mattagamite (CoTe<sub>2</sub>), (001) surface plane, 9.8 Å thick / PBE / WF: 4.7 eV
TaNbN2 (P-6m2), (11-20) surface, 8.9 Å film / PBEsol / WF: 4.0 eV
C (R-3m), two-dimensional (2D) nanosheet, 2 layers thick / LAK (remark: doubtful) / WF: 4.2 eV; vs expt.: C (graphene monolayer, P63/mmc): work function 4.65 eV (monolayer, ultraviolet photoemission spectroscopy)
TaMoS<sub>4</sub> (C2/m), two-dimensional (2D) nanosheet, 2 layers thick / LDA / WF: 6.3 eV
ScB2, (11-20) film, about 8 Å thick, with Zr for the outermost Sc / r²SCAN / WF: 3.9 eV
WSnO<sub>4</sub> (Cmmm), (100) surface plane, 3.4 Å thick / PBEsol / WF: 7.1 eV
Li2AgSn2 (I41/amd), (001) surface, 14.9 Å film / PBE+D3(BJ) / WF: 3.9 eV
In<sub>2</sub>SbBi (P2<sub>1</sub>/m), (010) surface plane, 4.8 Å thick / LDA / WF: 4.4 eV
ordered HfS<sub>0.75</sub>Te<sub>0.75</sub>Se<sub>0.5</sub>, two-dimensional (2D) nanosheet / LDA (remark: doubtful) / WF: 5.2 eV
HfZrNbN<sub>3</sub> (P3m1), (11-20) surface plane, 9.5 Å thick / LDA / WF: 2.9 eV
Co (Fm-3m), (001) surface, 7.0 Å film / revPBE / WF: 4.0 eV; vs expt.: Co (fcc, Fm-3m): work function 5 eV
TaSnSe<sub>4</sub> (P2/m), two-dimensional (2D) nanosheet, 2 layers thick / LDA / WF: 5.5 eV